monoclinic InMgCuTe₃ in Cm, No. 8
functional: DD-r2SCANH with spin-orbit coupling
calculated energy gap: 1.33 eV

orthorhombic GaYN₂ in Pna2₁, No. 33
functional: HSE06 hybrid DFT
calculated energy gap: 3.61 eV

rhombohedral PtZnF₆ in R3̄, No. 148
functional: HSE06 hybrid DFT
calculated energy gap: 4.37 eV

monoclinic Al₂Cu₂TeSe₃ in C2, No. 5
functional: HSE06 hybrid DFT
calculated energy gap: 2.09 eV

tetragonal Cu₄BaS₄ in I4/m, No. 87
functional: r2SCAN+rVV10
calculated energy gap: 0.00 eV

BaLaMgRuO6 in Pc
functional: HSE06 hybrid DFT
calculated energy gap: 2.70 eV

Fe7Ni in Im-3m
functional: r2SCAN meta-GGA
calculated energy gap: 0.00 eV

triclinic K₂GeSe₃ in P1̄, No. 2
functional: r2SCAN meta-GGA
calculated energy gap: 2.08 eV

trigonal Al₂Mg₂S₅ in P3̄m1, No. 164
functional: r2SCAN+rVV10
calculated energy gap: 2.43 eV

Zn2HfO4 in C2/m
functional: r2SCAN0
calculated energy gap: 5.66 eV

monoclinic ThTe₂Cl₂ in C2/m, No. 12
functional: HSE06 hybrid DFT
calculated energy gap: 1.44 eV

tetragonal lithium metaborate
functional: HSE06 hybrid DFT
calculated energy gap: 9.22 eV
experimental value: LiBO2 (P21/c): optical gap = 7.56 eV (vacuum-UV transmission cutoff)